compound	symmetry	system	experimental value	theory	volume per atom [Å^3/atom]
CuRuWNb	Pmm2, No. 25	-	-	DFT (r2SCAN)	14.7
MoRb3O3F3	R3, No. 146	-	-	CHGNet 0.3.0+D3(BJ) (machine-learned potential)	19.2
Ag2BaGeCl6	R3	-	-	WC	25.8
Rb2TiCl4Br2	I4/mmm	+0.8% biaxial strain in the (001) plane	-	r²SCAN+rVV10	28.4
NiZnHf	I4mm, No. 107	-	-	DFT (PBEsol)	14.8
WSc2C2	C2/c, No. 15	-	-	r²SCAN+SOC	14.0
ReHfSi	P-62m, No. 189	-	-	TPSS	15.6
Li3N	Pm-3m, No. 221	+3% uniaxial strain parallel to [001]	unstrained Li3N (P6/mmm): volume = 11.36 Å³/atom (diffraction)	PET-MAD-S 1.6+D3(BJ) (machine-learned potential)	14.5
PdRh2Sb	I4/mmm, No. 139	-	-	DFT (r2SCAN)	15.4
WNb2	I4/mmm, No. 139	-	-	hybrid DFT (HSE06)	17.0
AuCa2Sb	I4/mmm, No. 139	-	-	DFT (PBEsol)	25.3
PdNiZr4	I422, No. 97	-	-	DFT (PBEsol)	18.6